First-principles data

ZrMnGe (space group Pnma) / DFT-PBE / density: 7.28 g/cc / energy relative to competing phases: -37 meV per atom / E<sub>coh</sub> per atom: 5.19 eV/atom / D(E<sub>F</sub>): 0.36 per eV per atom
Y<sub>4</sub>Cu<sub>7</sub>Be<sub>2</sub>Si<sub>7</sub> (space group P4mm) / DFT-PBE / ΔH<sub>f</sub>: -0.5 eV/atom
FeVMoO7 (space group Cc) / DFT-PBE / cell volume per atom: 29 Å3/atom; vs experiment: FeVMoO7 (P-1): volume = 14.30 Å³/atom (153 K, diffraction)
K<sub>2</sub>TiS<sub>3</sub> (space group C2/c) / r2SCAN+rVV10 / density: 2.37 g/cc / E<sub>coh</sub> per atom: 4.27 eV/atom
Y<sub>2</sub>Co<sub>8</sub>Ni<sub>9</sub> (space group R-3m) / DFT (r2SCAN) / ΔH<sub>f</sub>: -0.1 eV/atom
Tl<sub>2</sub>Be<sub>3</sub>S<sub>4</sub> (space group Ibam) / r2SCAN+rVV10 / magnetic moment per atom: 0.0 μB per atom
Li<sub>2</sub>FeAlO<sub>4</sub> (space group P2/m) / PET-OMat, Reuss's bound at 300 K (on a structure that the potential relaxed and DFT didn't) / Reuss-averaged bulk modulus B<sub>R</sub> at 300 K (ML potential): 119 GPa
ScTi<sub>4</sub>C<sub>4</sub>N (space group I4/m) / DFT (r2SCAN) / ΔH<sub>f</sub>: -1.1 eV/atom